Simulation summary

According to PET-MAD-S 1.6 (machine-learned potential), ordered Hf0.5Zr0.5Ni2B2 in Cmmm, #65 (sheared by +1.2% between the [001] and [010] axes) has an energy relative to the unstrained cell of 0.658 meV/atom and a shear stress of 1.808 GPa. At the DFT-r2SCAN level, SrCu3S2O2 in Amm2, #38 shows a density of 4.468 g/cm³, a mean distance to the nearest neighbour of 2.138 Å, a lattice constant a of 3.921 Å, a lattice constant b of 11.70 Å, a lattice constant c of 6.069 Å and a mean distance from O to its 3 nearest neighbours of 2.027 Å. According to DFT-r2SCAN, aluminum phosphide in P4_2/mnm, #136 (+3% isotropic strain within the (100) plane) has an energy relative to the unstrained cell of 17.04 meV/atom and a mean in-plane stress, positive in tension of 4.367 GPa. According to WC, YLuNb2O8 in I-4, #82 has an energy of formation of -3.4 eV/atom. At the DFT-PBEsol level, PdPt2Sb2 in R-3m, #166 (+2% axial strain in the [1-100] direction) shows a volume of 20 Å³/atom. According to DFT-PBEsol, Sr2Ca4Te5Se in C2/m, #12 has a bulk modulus of 40 GPa. According to PET-OMat-S (machine-learned potential), ordered AgZnInTe0.5Se2.5 in P1, #1 has a lowest optical phonon at the zone centre (negative if imaginary) of 30.14 cm⁻¹. When SrAgBi (P63/mmc) is measured, the volume is 29.10 Å³/atom (diffraction). At the MACE-MPA-0 (machine-learned potential) level, SrAgBi in I4_1md, #109 shows a volume of 32 Å³/atom. At the DFT-PBEsol level, Lu2Ti2O7 in C2/m (+3% uniaxial strain along [001], other dimensions held) shows a computed band gap of 3.6 eV. According to rVV10, In4Se3S3 in Cm has a mean electron mass of 0.10 m_e. According to DFT-r2SCAN, ordered KCuSe0.25S0.75 in Imm2, #44 (+1.2% isotropic strain within the (010) plane) has a volume of 23 Å³/atom. At the PET-MAD-S 1.6 (machine-learned potential) level, MgPt2In in P4/mmm shows an elastic constant C11 of 130.1 GPa, an elastic constant C12 of 139.6 GPa, an elastic constant C13 of 100.7 GPa, an elastic constant C33 of 213.9 GPa and an elastic constant C44 of 64.35 GPa. According to r2SCAN+D4, CuPS3 in P4_2/mnm, #136 (+3.6% axial strain in the [001] direction) has a volume of 20 Å³/atom. According to DFT-r2SCAN, TiNbAl in Imm2, #44 has an electron-phonon coupling constant λ of 0.756 and an electrons' mean free path at 300 K of 2.121 nm. At the TASK level, Na2Ag2Br3I in C2 shows a computed band gap of 4.3 eV. At the DFT-r2SCAN level, KNaLiVS4 in I-4, #82 (same cell size and shape as KNaLiVSe4) (remark: without LO-TO splitting) shows a top optical phonon of 452 cm-1. According to DFT-PBEsol, Hf2CN4 in P-3m1, #164 has a bulk modulus of 177 GPa. According to DFT-r2SCAN, BeAl2SiP4 in I-42m, #121 (remark: without LO-TO splitting) has a top optical phonon of 544 cm-1. According to DFT-PBEsol, Sr2TiSnO6 in I4/m has a static permittivity of 31. At the DFT-r2SCAN level, Li8SF6 in R-3 shows a density of 2.122 g/cm³, a mean distance to the nearest neighbour of 1.901 Å, a lattice constant a of 8.241 Å, a lattice constant c of 8.046 Å and a mean distance from the Li site to its first shell of neighbours of 1.867 Å. At the DFT-r2SCAN level, Ga2BN2Sb in Cm, #8 shows an energy of formation of -0.2 eV/atom. According to rev-vdW-DF2, Mo2GaC in P6_3/mmc, #194 (same cell size and shape as Hf2GaC) has a density of states within about 0.2 eV of the Fermi level of 0.824 states/eV per atom. According to SevenNet-0 (machine-learned potential), In2GeSTe2 in P3m1 has a lowest optical phonon at the zone centre (negative if imaginary) of 29.24 cm⁻¹. According to DFT-r2SCAN, NaBeP in P6_3/mmc, #194 has a density of 2.053 g/cm³, a mean distance to the nearest neighbour of 2.428 Å, a lattice constant a of 3.676 Å, a lattice constant c of 8.707 Å and a mean distance from the P site to its 3 nearest neighbours of 2.122 Å.